When PbSi5Ge6 in Cm, No. 8 is calculated with MACE-MPA-0 (machine-learned potential), the Hill-averaged shear modulus GH is 32.55 GPa and the Hill Young's modulus EH is 83.70 GPa.
Experimentally, GaN (P63mc) has a shear modulus of 118 GPa, a Young's modulus of 323 GPa (single crystal, 298 K), a C11 of 374 GPa (wurtzite), a C12 of 145 GPa (wurtzite), a C13 of 106 GPa (single crystal, 300 K) and a C33 of 398 GPa (single crystal, 300 K). We ran SevenNet-0+D3(BJ) (machine-learned potential) on wurtzite GaN and found that its Hill-averaged shear modulus GH is 87.25 GPa, its Hill Young's modulus EH is 226.5 GPa, its C11 is 317.2 GPa, its C12 is 145.7 GPa, its C13 is 105.6 GPa and its C33 is 333.5 GPa.
We ran PET-OMat-S (machine-learned potential) on HfVN2 in P-6m2, No. 187 and found that its Hill-averaged shear modulus GH is 122.6 GPa, its Hill Young's modulus EH is 319.5 GPa, its C11 is 461.4 GPa, its C12 is 144.9 GPa, its C13 is 175.0 GPa and its C33 is 539.2 GPa.
When Au2Na in Fd-3m, No. 227 (using the Au2Bi cell parameters) is calculated with PET-MAD-S 1.6 (machine-learned potential), the Hill-averaged shear modulus GH is 20.03 GPa, the Hill Young's modulus EH is 53.69 GPa, the C11 is 73.29 GPa, the C12 is 47.51 GPa, the C44 is 26.91 GPa and the polycrystalline Poisson's ratio ν (Hill average) is 0.341.
When TaNb5P6 in Pmm2, No. 25 is calculated with PET-OMAD-S (machine-learned potential), the Hill-averaged shear modulus GH is 102.3 GPa and the Hill Young's modulus EH is 257.7 GPa.
When FeCo3 in C2/m, No. 12 is calculated with MEAM (force field), the Hill-averaged shear modulus GH is 76.07 GPa, the Hill Young's modulus EH is 203.4 GPa, the polycrystalline Poisson's ratio ν (Hill average) is 0.337, the speed of sound (longitudinal, polycrystalline) is 6.017 km/s, the shear sound speed (polycrystalline) is 2.983 km/s and the Debye characteristic temperature from elastic data is 444.2 K.
When ScTaBO in P-6m2, No. 187 is calculated with MACE-MPA-0 (machine-learned potential), the Hill-averaged shear modulus GH is 117.4 GPa, the Hill Young's modulus EH is 303.1 GPa, the C11 is 399.4 GPa, the C12 is 157.9 GPa, the C13 is 174.8 GPa and the C33 is 359.6 GPa.
When 1T-SnSSe is calculated with PET-MAD-S 1.6+D3(BJ) (machine-learned potential), the Hill-averaged shear modulus GH is 20.78 GPa, the Hill Young's modulus EH is 52.75 GPa, the C11 is 116.4 GPa, the C12 is 41.90 GPa, the C13 is 14.47 GPa and the C33 is 35.99 GPa.
When MgO (Fm-3m) is measured, the shear modulus is 131 GPa, the Young's modulus is 305 GPa (ceramic), the Poisson's ratio is 0.18 (295 K, Voigt-Reuss-Hill average of measured elastic constants) and the longitudinal speed of sound is 9.661 km/s. When MgO in F-43m is calculated with PBEsol, the Hill-averaged shear modulus GH is 46.23 GPa, the Hill Young's modulus EH is 123.1 GPa, the energy difference ΔE with respect to the wurtzite phase is 35.24 meV per atom, the polycrystalline Poisson's ratio ν (Hill average) is 0.332 and the speed of sound (longitudinal, polycrystalline) is 8.094 km/s.
In experiments on ZrO2 (Fm-3m), the Young's modulus is 200 GPa (cubic, ceramic, 293 K), the C11 is 410 GPa (cubic, single crystal, Y2O3-stabilised, 4-20 wt% Y2O3), the C12 is 110 GPa (cubic, single crystal) and the C44 is 60 GPa (cubic, single crystal, Y2O3-stabilised, 4-20 wt% Y2O3). In experiments on ZrO2 (monoclinic, P21/c), the shear modulus is 96 GPa (polycrystal, 298 K). We ran r²SCAN+rVV10 on c-ZrO2 and found that its Hill-averaged shear modulus GH is 116.8 GPa, its Hill Young's modulus EH is 305.0 GPa, its C11 is 563.7 GPa, its C12 is 111.1 GPa and its C44 is 72.48 GPa.
When CuIn2Sn2 in C2/c, No. 15 is calculated with MACE-MPA-0 (machine-learned potential), the Hill-averaged shear modulus GH is 10.62 GPa, the Hill Young's modulus EH is 29.53 GPa, the polycrystalline Poisson's ratio ν (Hill average) is 0.390, the speed of sound (longitudinal, polycrystalline) is 2.838 km/s, the shear sound speed (polycrystalline) is 1.206 km/s and the Debye characteristic temperature from elastic data is 140.5 K.
We ran SevenNet-l3i5 (machine-learned potential) on PtCoSi2 in P21/m, No. 11 and found that its Hill-averaged shear modulus GH is 50.37 GPa and its Hill Young's modulus EH is 138.0 GPa.
When CoVSi4 in R-3m, No. 166 is calculated with PET-OMat-S (machine-learned potential), the Hill-averaged shear modulus GH is 64.94 GPa, the Hill Young's modulus EH is 169.0 GPa, the C11 is 196.8 GPa, the C12 is 123.3 GPa, the C13 is 91.36 GPa and the C33 is 274.1 GPa.
We ran PET-OMat-S (machine-learned potential) on CoNi2Cu2 in R3m, No. 160 and found that its Hill-averaged shear modulus GH is 76.64 GPa, its Hill Young's modulus EH is 201.1 GPa, its C11 is 313.8 GPa, its C12 is 126.7 GPa, its C13 is 100.0 GPa and its C33 is 324.2 GPa.
When MgSnN2 in P3m1, No. 156 is calculated with PET-MAD-S 1.6 (machine-learned potential), the Hill-averaged shear modulus GH is 64.20 GPa, the Hill Young's modulus EH is 164.6 GPa, the C11 is 227.1 GPa, the C12 is 91.79 GPa, the C13 is 70.77 GPa and the C33 is 214.3 GPa.
We ran PET-OMat-S (machine-learned potential) on MoWCo6 in P-6m2, No. 187 and found that its Hill-averaged shear modulus GH is 132.0 GPa, its Hill Young's modulus EH is 335.1 GPa, its C11 is 433.2 GPa, its C12 is 166.0 GPa, its C13 is 129.5 GPa and its C33 is 460.3 GPa.